Crystal & Space group & Method & Result & observed \\
\hline
CsH4IF4 & I-4 & DFT-PBE & computed smallest valence-to-conduction band separation at the same k-point 4.22 eV & - \\
Na2MnTeO6 & P-31c & DFT-r2SCAN & computed smallest valence-to-conduction band separation at the same k-point 2.73 eV & - \\
rock-salt EuS & - & HSE06+D3 & computed smallest valence-to-conduction band separation at the same k-point 0.66 eV; theoretical density 6.08 g/cm³ & density 5.75 g/cm³ (cubic, theoretical density) \\
Sr4O2TeSe & P4mm & DFT-HSE06 & computed smallest valence-to-conduction band separation at the same k-point 3.05 eV & - \\
LiSrBi & F-43m & DFT-r2SCAN & computed smallest valence-to-conduction band separation at the same k-point 1.68 eV & - \\
CaMg3Te4 & Pmn21 & DFT-HSE06 & computed smallest valence-to-conduction band separation at the same k-point 3.25 eV; computed Eg^SOC 3.01 eV; theoretical density 3.57 g/cm³; decomposition energy ΔEd (compound minus competing phases) 72 meV atom⁻¹ & - \\
KAg3S2 & P-3m1 & DFT-HSE06 & computed smallest valence-to-conduction band separation at the same k-point 2.97 eV & - \\
CaTaO2N & Pna21 & DFT-HSE06 & computed smallest valence-to-conduction band separation at the same k-point 2.66 eV & CaTaO2N (perovskite, Pnma): optical gap 2.4 eV (powder, 298 K, diffuse reflectance onset) \\
Ba(OH)2·H2O & Pmc21 & DFT-HSE06 & computed smallest valence-to-conduction band separation at the same k-point 6.21 eV & - \\
AcBi2O4I & P4/mmm & r2SCAN+rVV10 & computed smallest valence-to-conduction band separation at the same k-point 1.91 eV & - \\
Na2PtH3 & P4/mmm & DFT-HSE06 & computed smallest valence-to-conduction band separation at the same k-point 1.85 eV; theoretical density 4.40 g/cm³ & - \\
AgAl3Te5 & Cm & DFT-HSE06 & computed smallest valence-to-conduction band separation at the same k-point 1.41 eV; theoretical density 4.76 g/cm³; decomposition energy ΔEd (compound minus competing phases) 45 meV atom⁻¹ & - \\
Rb3PSe4 & I-43m & DFT-HSE06 & computed smallest valence-to-conduction band separation at the same k-point 2.86 eV & - \\
CsPbF3 & P63/mmc & DFT-HSE06 & computed smallest valence-to-conduction band separation at the same k-point 4.85 eV; theoretical density 5.05 g/cm³; decomposition energy ΔEd (compound minus competing phases) 156 meV atom⁻¹ & CsPbF3 (Pm-3m): density 6 g/cm³ \\
BaH(BH4) & Pmmn & DFT-HSE06 & computed smallest valence-to-conduction band separation at the same k-point 4.45 eV & - \\
RbTlGeO4 & I-4 & DFT-HSE06 & computed smallest valence-to-conduction band separation at the same k-point 3.34 eV; theoretical density 5.32 g/cm³ & - \\
Ra2AuSb & Fm-3m & DFT-r2SCAN & computed smallest valence-to-conduction band separation at the same k-point 1.28 eV; computed Eg^SOC 1.01 eV & - \\
beta-V2O5 & - & r2SCAN+rVV10 & computed smallest valence-to-conduction band separation at the same k-point 2.11 eV & V2O5 (Pmmn): smallest direct gap 2.3 eV (powder, diffuse reflectance) \\
LiGeTaO5 & Cc & DFT-HSE06 & computed smallest valence-to-conduction band separation at the same k-point 5.35 eV & - \\
KB2PO6 & Ama2 & DFT-HSE06 & computed smallest valence-to-conduction band separation at the same k-point 8.49 eV & - \\
Na2SnSiS4 & I-42m & DFT-HSE06 & computed smallest valence-to-conduction band separation at the same k-point 2.85 eV & - \\
KTh2SbSe3 & Cc & DFT-HSE06 & computed smallest valence-to-conduction band separation at the same k-point 1.22 eV & - \\
LaCuS2 & P21/c & DFT-HSE06 & computed smallest valence-to-conduction band separation at the same k-point 2.18 eV & - \\
Tl2O3 & R-3m & DFT-HSE06 & computed smallest valence-to-conduction band separation at the same k-point 0.76 eV & Tl2O3 (avicennite, Ia-3): band gap 1.6 eV \\